DFT results

Calculations on a neutral Al vacancy (site 3 of 4) in InAl2N3 [P3m1] (48-atom cell) with AM05 (remark: doubtful: the moment doesn't fit the electron count, so bands are partly filled on this k-mesh) yield a theoretical max. energy gap near EF of 0.491 eV and a theoretical occupied-unoccupied gap of 0.000 eV.
Calculations on the (001) facet of Sn₂Ni₃Sb₂ [C2/m, monoclinic] (film thickness 15.1 Å) with DFT (LDA) yield a work function φ of 4.43 eV.
Calculations on the (112̄0) facet of lutecium [P6₃/mmc, hexagonal] (film thickness 10.5 Å) with DFT-PBE yield a surface energy σ of 1.13 J/m2.
With PET-MAD-S 1.6 (machine-learned potential), we obtain for the (100) surface of CdHg4Se5 [I-4m2] (6.6 Å film) a surface energy σ of 0.28 J/m2.
With MEAM (force field), we obtain for L10 NiCu a mixing energy relative to Ni and Cu in the Fm3̄m structure of 40.29 meV per atom.
With DFT-PBE, we obtain for the (001) facet of palladium monosilicide [P4/nmm, tetragonal] (film thickness 15.1 Å) a surface energy σ of 0.93 J/m2.
With PBE+U, we obtain for CrRbKF₆ [F4̄3m, cubic] a theoretical energy band gap of 0.00 eV.
Calculations on a Mg-on-In substitution (MgIn) (site 1 of 2) in ordered In₀.₅Ga₀.₅P [P3m1, trigonal] (1/8 substitution) with MACE-MPA-0 (machine-learned potential) yield a substitution energy E_sub of -0.68 eV.
Calculations on Al₄ZnMgO₈ [F4̄3m, cubic] with mBJ yield a hole effective mass (harmonic mean over directions) of 1.415 m_0.
Calculations on In₂BAs₃ [Cm, monoclinic] with DFT-PBEsol yield an average volume per atom of 22.4 A^3/atom.
Calculations on a neutral C vacancy defect (VC) in beta-pearl ash (calculated in a cell of 36 atoms) with DFT-r2SCAN yield an average outward breathing displacement of the defect's nearest neighbours of -0.338 angstrom and a largest host-atom relaxation distance of 0.629 angstrom.
With DFT (LDA), we obtain for Cu₄Ag₂NiCo [Pm, monoclinic] an electronic density of states near the Fermi level (within about 0.4 eV) of 0.758 states/eV per atom, a spin polarisation near the Fermi level of -46.03 % and a largest single-site spin moment (m_max) of 1.570 Bohr magnetons.
With DFT-PBE, we obtain for MgZn2O3 [R3] a theoretical energy band gap of 1.45 eV. Experimentally, MgZn2O3 (alloy, P63mc) has a band gap of 3.99 eV (film, optical transmission).
Calculations on a neutral Si vacancy defect (VSi) (next to 1 Ge, 3 Mo, 2 Nb and 4 Si) in Mo₂Nb₂Ge₃Si₅ [Amm2, orthorhombic] (36-atom cell, μi = μi(pure element)) with DFT (LDA) (remark: doubtful: it includes the strain energy of another functional's geometry) yield a ΔEf of 3.39 eV.
Calculations on Fe₂CdSb₂P₆O₂₄ [R3̄, rhombohedral] with DFT-PBE yield a largest single-site spin moment (m_max) of 4.070 Bohr magnetons.
With DFT-PBE, we obtain for the (100) facet of ordered Ge₀.₅Si₀.₅O₂ [P2₁, monoclinic] (film thickness 4.4 Å) an average nearest-neighbour interatomic distance of 1.658 angstrom, a film thickness measured between the outermost atomic centers of 2.490 angstrom and a separation of the closest pair of atoms of 1.621 angstrom.
Calculations on HgCd₂MgSe₄ [Cm, monoclinic] with WC yield a theoretical Eg (direct) of 0.523 eV.
With PW91, we obtain for osmium [Cmcm, orthorhombic] a theoretical energy band gap of 0.00 eV. In experiments on Os (P63/mmc), the band gap is 0 eV (a metal, no gap).
With DFT-r2SCAN, we obtain for an Al-on-Ge substitution (AlGe) (site 3 of 3) in ordered Ge₁.₅Si₁.₅N₄ [Cc, monoclinic] (1/6 substitution) (remark: doubtful) a cell spin magnetic moment of 0.499 Bohr magnetons and a largest single-site spin moment (m_max) of 0.093 Bohr magnetons.
Calculations on the (100) facet of bismuth oxysulphide [I4/mmm, tetragonal] (film thickness 7.6 Å) with DFT-PBEsol yield a theoretical Eg (direct) of 1.753 eV.
With DFT-PBEsol, we obtain for Al₂GaAsSb₂ [Imm2, orthorhombic] (remark: without LO-TO splitting) a maximum zone-center phonon frequency (no LO-TO splitting) of 347 1/cm.
With DFT-PBEsol, we obtain for Ga₂In₂As₂SbP [Pm, monoclinic] a mean bond length at the Sb site for 4-fold coordination of 2.725 angstrom and a mean bond length at the P site for 4-fold coordination of 2.514 angstrom.
Calculations on a two-dimensional structure of ordered Hf₀.₅Zr₀.₅S₂ [C2/m, monoclinic] (thickness of 3 layers) with PET-OMat-S+D3(BJ) (machine-learned potential) yield a cleavage energy of 0.44 J/m2.
Calculations on a Se-on-Te substitution (SeTe) (5-fold site) in LaOBiTe₂ [Cmme, orthorhombic] (1/12 substitution) with DFT-PBEsol yield a cell length a of 5.983 angstrom, a cell parameter along the b axis of 5.997 angstrom, a c of 15.68 angstrom, a mean dopant–nearest-neighbour distance of 2.658 angstrom and a relative change in volume per atom of -1.161 %.
With DFT-PBE, we obtain for the (11-20) surface of 15R-ZnS [R3m] (3.8 Å film) an average nearest-neighbour interatomic distance of 2.264 angstrom, a film thickness measured between the outermost atomic centers of 2.235 angstrom and a separation of the closest pair of atoms of 2.263 angstrom.
With DFT-PBEsol, we obtain for a neutral native H interstitial (Hᵢ) in wurtzite copper(I) hydride (copper-rich, 48 atoms/cell) a ΔEf of 1.25 eV.
Calculations on the (110) facet of YScN₂ [P4/mmm, tetragonal] (film thickness 9.4 Å) with vdW-DF-C09 yield a work function φ of 3.00 eV.
With PBE0, we obtain for tantalum(V) oxide [Pmmn, orthorhombic] a theoretical max. energy gap near EF of 4.464 eV and a theoretical occupied-unoccupied gap of 4.464 eV. When Ta2O5 (phase not stated) is measured, the band gap is 3.9 eV.
With DFT (LDA), we obtain for the (010) facet of Zn₂MgS₃ [Cc, monoclinic] (film thickness 5.7 Å) a theoretical energy band gap of 2.54 eV.
Calculations on the (112̄0) facet of lithium indium ditelluride [P3m1, trigonal] (film thickness 4.5 Å) with DFT-PBEsol yield a conduction band minimum below the vacuum level of 3.70 eV.
With DFT-PBE, we obtain for the (11-20) surface of AuYS2 [P3m1] (11.0 Å film) a conduction band minimum below the vacuum level of 3.32 eV.
Calculations on PdNi [R3̄m, rhombohedral] with MEAM (force field) yield an average volume per atom of 13.2 A^3/atom.